With DD-RSH-CAM, we obtain for InN4ScY2 (space group Pmmm) (at 5 GPa) a calculated lowest direct bandgap of 1.732 eV. Experiment gives RuSi (P213) a band gap of 0.31 eV (activated resistivity). Calculations on FeSi-type ruthenium monosilicide (space group P213) with vdW-DF3-opt2 yield a calculated lowest direct bandgap of 0.333 eV. Calculations on zirconium disulfide (space group R-3m) (at 1 GPa) with HSE06+D3(BJ) yield a calculated lowest direct bandgap of 2.196 eV. With r²SCAN+D3(BJ)-ATM, we obtain for Cu4K4S3Se (space group Imm2) (+2.4% biaxial strain in the (010) plane) a calculated lowest direct bandgap of 0.624 eV. Calculations on BaHSb (space group R3m) with r²SCAN0 yield a calculated lowest direct bandgap of 2.498 eV. With PBEsol+D3, we obtain for Al3As2Sb (space group Imm2) (+3% biaxial strain in the (010) plane) a calculated lowest direct bandgap of 1.083 eV. With DFT (r2SCAN), we obtain for Bi2GeSnTe5 (space group R3m) a calculated lowest direct bandgap of 0.411 eV. Calculations on CsI3Tl2 (space group P-3m1) with PBEsol0 yield a calculated lowest direct bandgap of 3.844 eV, a G_H of 5.99 GPa, a Hill Young's modulus E_H of 15.83 GPa, a C11 of 22.45 GPa, a C12 of 8.30 GPa and a C13 of 13.22 GPa. With SG4, we obtain for Rb2LaBiS4 (space group P2/m) a calculated lowest direct bandgap of 2.170 eV. With hybrid DFT (HSE06), we obtain for CdK2STe2Zn (space group Cm) a calculated lowest direct bandgap of 2.530 eV. Calculations on Ge4SSeTe2 (space group R3m) with vdW-DF-cx yield a calculated lowest direct bandgap of 0.687 eV. Calculations on AgCuGeHgS4 (space group I-4) with M06-SX yield a calculated lowest direct bandgap of 1.387 eV. With DFT (PBEsol), we obtain for CdH6Pt (space group R-3) a calculated lowest direct bandgap of 2.272 eV. With LDA+SOC, we obtain for Al2Se4Te (space group I4/m) a calculated lowest direct bandgap of 1.631 eV. With hybrid DFT (HSE06), we obtain for BBrMg2N2 (space group C2/c) (at 8 GPa) a calculated lowest direct bandgap of 5.314 eV. With RS-DDH+SOC, we obtain for BiBrCaS2 (space group C2/m) (+3% biaxial strain in the (010) plane, other dimensions held) a calculated lowest direct bandgap of 2.709 eV.